compound & space group & method & result & experiment \\
\hline
RbMgP & P4/nmm & DFT-HSE06 & magnetic moment per atom 0.00 μ_B/atom & - \\
GdNi$_2$B$_2$ & I4/mmm & DFT-r2SCAN & K$_0$ 136 GPa & - \\
calcium thiogallate & I$\bar{4}$ & r2SCAN+rVV10 & volume 22.6 Å³/atom & CaGa2S4 (P21/c): volume = 22.55 Å³/atom (270 K, diffraction) \\
ZrTiSe$_2$ & P$\bar{6}$m2 & DFT-r2SCAN & magnetic moment per atom 0.00 μ_B/atom & - \\
Te$_3$S$_9$ & R3 & r2SCAN+rVV10 & volume 28.2 Å³/atom & - \\
YNi$_2$Si$_2$ & I4/mmm & r2SCAN+rVV10 & volume 14.7 Å³/atom & volume = 14.97 Å³/atom (diffraction) \\
CsFeTe2 & C2/m & r2SCAN+rVV10 & volume 36.4 Å³/atom & - \\
PbLuAgF$_6$ & P$\bar{6}$ & DFT-HSE06 & computed E$_{gap}$ 5.53 eV & - \\
LiVN$_2$ & P4$_1$2$_1$2 & the RPA on formation and cohesion (on PBEsol's orbitals) & RPA cohesive energy 4.77 eV atom⁻¹; RPA energy of formation ΔE$_f$ -0.74 eV atom⁻¹ & - \\
K$_4$Ni$_3$F$_{11}$ & Cmmm & r2SCAN+U & D$_{calc}$ 3.54 g/cm³; formation energy with respect to competing phases 27 meV per atom & - \\
KCa$_2$N$_6$ & I4/mmm & DFT-r2SCAN & D$_{calc}$ 2.69 g/cm³; formation energy with respect to competing phases 70 meV per atom; atomisation energy per atom 4.16 eV atom⁻¹; D(E$_F$) 0.51 per eV per atom & - \\
Ra2SnBr3Cl3 & P212121 & HSEsol & magnetic moment per atom 0.00 μ_B/atom & - \\